First-principles data

[r2SCAN meta-GGA] Sc2GeTiO7 (Cm), on the lattice of Sc2GeSiO7: calculated smallest direct gap = 4.957 eV
[DFT-LDA] BeCdZnS3 (No. 156): calculated smallest direct gap = 1.497 eV
[PBE0@PBE] Ba2SrZr2SnO9 (No. 156), ε_biax = -1% in the (0001) plane: calculated smallest direct gap = 6.729 eV
[DFT (PBEsol)] CSi3O8 (P3m1): calculated smallest direct gap = 5.104 eV
[LDA (VWN)] wurtzite ZnO (P63mc): calculated smallest direct gap = 0.670 eV [lab value: band gap = 3.35 eV (hexagonal)]
[HSE06@PBE] alpha-TeO2 (P41212): calculated smallest direct gap = 4.169 eV [lab value: smallest direct gap = 3.79 eV (alpha-TeO2 (paratellurite), powder, diffuse reflectance spectroscopy)]
[HSE06 hybrid DFT] orthorhombic CaCl2 (No. 58): calculated smallest direct gap = 7.119 eV [lab value: band gap = 10.5 eV (single crystal, XPS and quantum yield)]
[B3LYP] MgZnO2 (P3m1), on the lattice of CdZnO2: calculated smallest direct gap = 3.174 eV [lab value: MgZnO2 (alloy, P63mc): band gap = 4.5 eV (film)]
[DFT (PBEsol)] IrP3 (No. 204), constrained to the IrAs3 lattice: calculated smallest direct gap = 0.357 eV
[r2SCAN meta-GGA] Sc2GaAlO6 (No. 146): calculated smallest direct gap = 5.055 eV
[DFT (PBEsol)] ordered Sn0.25Ge0.75Te (No. 8), ε_biax = -1.2% in the (001) plane: calculated smallest direct gap = 0.427 eV
[HSE06@PBE] Cs2BaPbCl6 (No. 123), 4 GPa: calculated smallest direct gap = 3.083 eV
[r2SCAN meta-GGA] Al2GeSiO7 (No. 8), ε_biax = +0.5% in the (001) plane: calculated smallest direct gap = 4.168 eV
[HSE03] BaTiO3 (No. 38), ε_biax = -1% in the (001) plane: calculated smallest direct gap = 4.037 eV [lab value: unstrained BaTiO3 (P4mm): smallest direct gap = 3.05 eV (298 K, optical absorption)]
[DFT (PBEsol)] SnSi2Ge3 (No. 9), ε_biax = -0.75% in the (001) plane: calculated smallest direct gap = 0.591 eV
[HSE06@PBE] ordered GeS0.5Se0.5 (No. 11), -1.6% uniaxial strain parallel to [100]: calculated smallest direct gap = 1.485 eV [lab value: unstrained GeS0.5Se0.5 (alloy, Pnma): smallest direct gap = 1.38 eV (polarised absorption and photoreflectance)]
[DFT (PBE)] Y6ScInN8 (C2/m), +1.5% uniaxial strain along [001]: calculated smallest direct gap = 0.752 eV
[DFT (PBE)] GaBNP (No. 156), 15 GPa: calculated smallest direct gap = 0.727 eV
[HSE06 hybrid DFT] CaMgS2 (No. 123): calculated smallest direct gap = 3.249 eV
[DFT-LDA] MgSnO2 (P21/m): calculated smallest direct gap = 2.351 eV
[PBE+D3] Cd6S2Se3Te (No. 157), -1.2% uniaxial strain parallel to [0001]: calculated smallest direct gap = 0.843 eV
[DFT-LDA] GaSc3O6 (No. 146): calculated smallest direct gap = 4.441 eV
[HSE06@PBE] AlTaO4 (No. 13): calculated smallest direct gap = 5.694 eV
[HSE06 hybrid DFT] ScTeCl, nanosheet, +3.6% in-plane uniaxial strain perpendicular to the shortest lattice vector, other dimensions fixed: calculated smallest direct gap = 3.187 eV